strontium telluride (SrTe3) [P-421m], (100)-oriented surface, 3.9 Å film / DFT-HSE06 / calculated E_g (direct) 1.734 eV
InGaSSe [P3m1] / rMGGAC / calculated E_g (direct) 1.857 eV
lithium tin bromide (LiSnBr3) [R3c], (11-20)-oriented surface, 3.6 Å film / HISS / calculated E_g (direct) 4.592 eV
Cd4HgS2Se3 [R3m], (11-20) surface, 4.2 Å film / HSE12 / calculated E_g (direct) 2.937 eV
Ag2CdGeS4 [I-42m] / DFT-r2SCAN / calculated E_g (direct) 0.956 eV; vs measured: Ag2CdGeS4 (orthorhombic, Pna2_1, Pna21): band gap 2.32 eV
InAl4P4As [R3m], (11-20) surface, 4.0 Å film / DFT-HSE06 / calculated E_g (direct) 2.963 eV
strontium calcium silicide (SrCaSi) [F-43m], (110)-oriented surface, 5.2 Å film / evGW0@r²SCAN / calculated E_g (direct) 1.634 eV
Bi2Sb4SeTe8 [C2/m], 2D slab, 1 layer / DFT (LDA) / calculated E_g (direct) 1.008 eV
KLi2SbSe4 [I-42m] / DFT-PBEsol / calculated E_g (direct) 1.107 eV
BeZn3S2Se2 [R3m], (11-20) surface, 7.6 Å film / SG4 / calculated E_g (direct) 2.474 eV
chalcopyrite BeGeN2(110) surface, 7.4 Å film / DFT-r2SCAN / calculated E_g (direct) 2.148 eV; vs measured: bulk BeGeN2 (Pmc21): band gap 4.9 eV (powder, diffuse reflectance)
barium lutetium oxide (Ba3Lu2O6) [I4/mmm] / DFT-PBEsol / calculated E_g (direct) 2.547 eV
MgBiO3 [R-3], (11-20) surface, 8.4 Å film / r²SCAN+D3(BJ)-ATM / calculated E_g (direct) 1.426 eV
cesium potassium cadmium antimonide (CsKCd2Sb2) [P-3m1], (11-20)-oriented surface, 7.2 Å film / DFT-PBEsol / calculated E_g (direct) 0.472 eV
Li2Ba2SbBi(11-20) surface [P-6m2], 7.4 Å film / DFT-HSE06 / calculated E_g (direct) 0.622 eV
CaPS3 [R-3], 2D slab, 2 layers / HSE06+D3 / calculated E_g (direct) 3.984 eV